Simulation summary

According to MS2, ordered MnIn$_{0.5}$Ga$_{0.5}$ (space group No. 123) (in the unit cell of Ti$_{2}$InGa) has a magnetic moment per atom of 1.75 Bohr magnetons per atom.
At the PBEsol level, MnGa (space group No. 198) (in the unit cell of MnSi) shows a magnetic moment per atom of 0.70 Bohr magnetons per atom.
At the BEEF-vdW level, LaBiRuAlO$_{6}$ (space group No. 146) (12 GPa) shows a magnetic moment per atom of 0.10 Bohr magnetons per atom.
According to vdW-DF2, V$_{3}$PtS$_{3}$Se$_{5}$ (space group No. 156) (in the unit cell of Sn$_{3}$PtS$_{3}$Se$_{5}$) has a magnetic moment per atom of 0.29 Bohr magnetons per atom.
According to r2SCAN+SOC, Co$_{2}$Si (dicobalt silicide) (space group No. 225) (remark: doubtful) has a magnetic moment per atom of 0.27 Bohr magnetons per atom.
According to r2SCAN+rVV10, CoSnCl5F (space group P1) (at 1 GPa) has a magnetic moment per atom of 0.38 Bohr magnetons per atom.
At the HSE03 level, ordered YMo$_{0.5}$W$_{0.5}$O$_{4}$ (space group No. 5) shows a magnetic moment per atom of 0.17 Bohr magnetons per atom.
According to r2SCAN, Co$_{2}$PdPt$_{5}$ (space group No. 139) (uniaxial [001] strain of +1.2%) has a magnetic moment per atom of 0.77 Bohr magnetons per atom.
According to HSE06, ordered MoIn$_{0.5}$Ga$_{0.5}$O$_{3}$ (space group No. 6) has a magnetic moment per atom of 0.40 Bohr magnetons per atom.
At the HSE06 level, Ba$_{2}$MnZn$_{2}$As$_{2}$O$_{2}$ (space group No. 139) (+1% (001) biaxial strain, out-of-plane dimension fixed) shows a magnetic moment per atom of 0.55 Bohr magnetons per atom.
At the LDA level, MnPd2In (space group Fm-3m) shows a magnetic moment per atom of 1.01 Bohr magnetons per atom.
According to WC, TiFeCoSi (space group F-43m) has a magnetic moment per atom of 0.25 Bohr magnetons per atom. Experiment gives it a saturation moment per atom of 0.3108 μB (magnetometry).